Computed values

Q: What does PET-OMat-S (machine-learned potential) give for rhombohedral zirconium platinum lead silicide (Zr2Pt2PbSi) (R3m) (remark: without LO-TO splitting)?
A: The highest phonon wavenumber at q = 0 (without LO–TO splitting) is 282 cm-1.

Q: What does r²SCAN give for hexagonal ZnV4C2P (P-6m2) (cell parameters taken from V4AlC2P)?
A: The theoretical VBM–CBM gap is 0.00 eV.

Task: estimate the PBEsol result for cubic barium ruthenium zinc oxide (Ba2RuZnO6) (Fm-3m) (uniaxial [111] strain of -2%) (remark: not the ground state).
Answer: total magnetic moment per atom 0.20 Bohr magnetons per atom

Q: What does PBEsol give for tetragonal ordered TaCuSiAs0.5P0.5 (P4mm)?
A: The electronic density of states near the Fermi level (within about 0.2 eV) is 0.370 states/eV per atom, the G_Hill is 61.19 GPa, the Young's modulus (Voigt–Reuss–Hill average) is 163.8 GPa, the c11 is 295.4 GPa, the c12 is 138.7 GPa and the c13 is 116.7 GPa.

Q: What does PBEsol+D3(BJ) give for orthorhombic ordered Ga0.75Al0.25P0.25As0.75 (Amm2) ((001) in-plane biaxial strain of +0.75%)?
A: The E_strained − E_unstrained is 0.880 meV per atom and the average in-plane stress (tensile positive) is 0.877 GPa.

Task: estimate the SG4 result for rhombohedral beryllium cadmium zinc telluride (BeCd2ZnTe4) (R3m).
Answer: CBM effective mass 0.09 m_0

Task: estimate the HSE06 result for rhombohedral ordered Ge0.125Si0.875 (R3) (cell parameters taken from SnSi7) (remark: doubtful).
Answer: theoretical minimum direct energy gap 0.319 eV

Task: estimate the HISS result for TiCu5 (Cmmm) (on the lattice of TiPt5).
Answer: electronic density of states near the Fermi level (within about 0.2 eV) 0.342 states/eV per atom

Task: estimate the r²SCAN result for rhombohedral NiCu2In4 intermetallic (R-3m) ((0001) in-plane biaxial strain of +3%).
Answer: unit-cell edge length a 4.352 Å, lattice constant c 25.30 Å, calculated density 7.744 g cm⁻³, average nearest-neighbor distance 2.562 Å, distance from copper to the closest atom in its first coordination shell 2.377 Å and d_max from Cu to its first coordination shell 2.832 Å

Task: estimate the r²SCAN result for Nb3Cu2 (I4/mmm) (on the lattice of V3Cu2) (remark: doubtful).
Answer: Drude plasma energy ħω_p along the c axis 5.421 eV

Q: What does r2SCAN+D3(BJ) give for 1T-HfS2 (P-3m1) (+1% biaxial strain in the (0001) plane)?
A: The strain perpendicular to the (0001) plane is -0.436 %.

Q: What does PBEsol give for cubic LaAl intermetallic (Pm-3m)?
A: The incompressibility is 55 GPa.

Q: What does r2SCAN+D4 give for SrZn2Cl4F2 (C2/m)?
A: The volume per atom is 21.2 Å³ per atom.

Task: estimate the HSE06 result for rhombohedral lead tin telluride (PbSnTe2) (R3m) (uniaxial [1-100] strain of -2.4%) (remark: without LO-TO splitting).
Answer: highest phonon wavenumber at q = 0 (without LO–TO splitting) 142 cm-1
As measured, unstrained Pb0.5Sn0.5Te (alloy, cubic rocksalt, Fm-3m) has a highest zone-centre phonon of 29.04 cm⁻¹ (5 K, inelastic neutron scattering).

Q: What does r²SCAN give for half-Heusler PtMgSb (F-43m)?
A: The volume per atom is 20.8 Å³ per atom.

Task: estimate the LDA result for trigonal barium hafnium titanium oxide (Ba3HfTi2O9) (P-3m1).
Answer: CBM effective mass 0.62 m_0

Task: estimate the PET-OMAD-S (machine-learned potential) result for Ge3C (C2/m).
Answer: Debye temperature derived from elastic moduli 419.4 K

Task: estimate the PBEsol result for In4GaP3As2 (R3m).
Answer: incompressibility 64 GPa

Task: estimate the HSE06 result for tetragonal Sn2ClF5 (I4mm).
Answer: theoretical VBM–CBM gap 4.07 eV

Q: What does B3LYP give for CsNaHgO2 (I4mm)?
A: The theoretical VBM–CBM gap is 3.39 eV.

Task: estimate the rSCAN result for orthorhombic ordered Hf0.25Zr0.75N (Pmmm) (remark: doubtful: it includes the strain energy of another functional's geometry).
Answer: E_form -2.01 eV atom⁻¹

Task: estimate the PET-MAD-S 1.6 (machine-learned potential) result for AuCu (I41/amd).
Answer: volume per atom 14.8 Å³ per atom
In experiments on AuCu (P4/mmm), the volume is 14.39 Å³/atom (diffraction).

Task: estimate the r²SCAN result for CdHg2Zn2Se5 (R3m).
Answer: E_form -0.56 eV atom⁻¹

Task: estimate the PET-OMAD-S (machine-learned potential) result for rhombohedral BaPdZn2 intermetallic (R-3m) (remark: without LO-TO splitting).
Answer: highest phonon wavenumber at q = 0 (without LO–TO splitting) 187 cm-1

Task: estimate the PBEsol result for tetragonal ordered Rb0.5Na0.5LiTe (P4mm).
Answer: G_Hill 9.51 GPa, Young's modulus (Voigt–Reuss–Hill average) 24.25 GPa, c11 42.87 GPa, c12 5.11 GPa and c13 12.86 GPa

Task: estimate the HSE06 result for RbKSSe (P3m1).
Answer: unit-cell edge length a 5.210 Å, lattice constant c 6.034 Å, calculated density 2.759 g cm⁻³, average nearest-neighbor distance 2.813 Å and mean shortest distance from S to any other atom 2.276 Å

Task: estimate the MACE-MPA-0 (machine-learned potential) result for Mg2Cd2HgTe5 (Imm2) (+1.6% biaxial strain in the (100) plane, other dimensions held).
Answer: E_strained − E_unstrained 4.340 meV per atom and average in-plane stress (tensile positive) 1.178 GPa

Task: estimate the r²SCAN result for orthorhombic Pt2CuRu3Zr3Sc3 (Imm2).
Answer: E_form -0.78 eV atom⁻¹

Q: What does LAK give for rhombohedral Mo3As2P (R32) (remark: doubtful: it includes the strain energy of another functional's geometry)?
A: The excess enthalpy over a mechanical mixture of P-6m2 MoP and P-6m2 MoAs is 19.18 meV per atom.

Q: What does HSE06 give for rhombohedral ordered PbS0.5Se0.5 (R-3m)?
A: The theoretical VBM–CBM gap is 0.85 eV.
In experiments on PbS0.5Se0.5 (alloy, Fm-3m), the band gap is 0.33 eV (300 K).

Task: estimate the SOGGA11 result for cubic Rh2ZnAl intermetallic (Fm-3m).
Answer: electronic density of states near the Fermi level (within about 0.2 eV) 0.295 states/eV per atom and average band velocity magnitude at E_F 7.480 10⁵ m/s

Task: estimate the rVV10 result for tetragonal CHN (I4mm) (at 1.5 GPa).
Answer: lowest ω_opt(Γ) (< 0 if imaginary) 250.8 cm-1